Computed values

Ti4O5 (I4/m) / DFT (PBEsol) / formation energy -2.9 eV/atom
ScSn2TaO6 (Fm-3m) / BEEF-vdW / calculated smallest direct gap 2.029 eV
Mg5HgS4Se2 (P3m1, trigonal), (11-20) biaxial strain, ε = -4.5% / DFT (LDA) / electron effective mass 0.19 m_e
Co4In3Ge (P4/mmm, tetragonal), at 10 GPa / DFT (PBEsol) / spin polarisation near the Fermi level 0.49 %
Fe3CoPdCu (P3m1, trigonal) / EAM (force field) / volume 12 Å³/atom
SnTe2 (R-3m) / vdW-DF-cx / volume 32 Å³/atom
Ga2Te2S3 (C2/m) / r²SCAN+rVV10 / calculated smallest direct gap 0.745 eV
TaNb3Mo3Al (R3, rhombohedral) / DFT (PBEsol) / density of states within about 0.2 eV of the Fermi level 0.599 states/eV per atom
RuCo3Pt2Ni2 (P-4m2), at 4 GPa / hybrid DFT (HSE06) / calculated band gap 0.0 eV
GeSiC (I-4m2, tetragonal), (001) biaxial strain, ε = -1.5% / OFR2 / calculated band gap 0.0 eV
ordered Ga0.5Al0.5P0.5As0.5 (Pmm2, orthorhombic), (100) biaxial strain, ε = +2.25% / DFT (LDA) (remark: doubtful) / static dielectric constant 13
SbAs3Te6 (P21/m, monoclinic), (001) biaxial strain, ε = +3.6% / hybrid DFT (HSE06) / calculated smallest direct gap 0.735 eV / energy relative to the unstrained cell 9.771 meV/atom / mean in-plane stress, positive in tension 1.329 GPa
TaNb2WTe8 (Imm2, orthorhombic) / DFT (LDA) (remark: doubtful: it includes the strain energy of another functional's geometry) / formation energy -0.3 eV/atom
Sr2ZrPd3Sb4 (P-4m2, tetragonal) / DFT (PBEsol) / formation energy -0.8 eV/atom
BN (boron nitride) (F-43m, cubic) / DFT (PBEsol) / formation energy -1.4 eV/atom [lab value: formation enthalpy -266.9 kJ/mol (powder, 298.15 K, fluorine bomb calorimetry)]
ζ′-Au5Sn, (0001) biaxial strain, ε = +1.5% / mBEEF / calculated band gap 0.0 eV [lab value: unstrained Au5Sn (R32): band gap 0 eV (a metal, no gap)]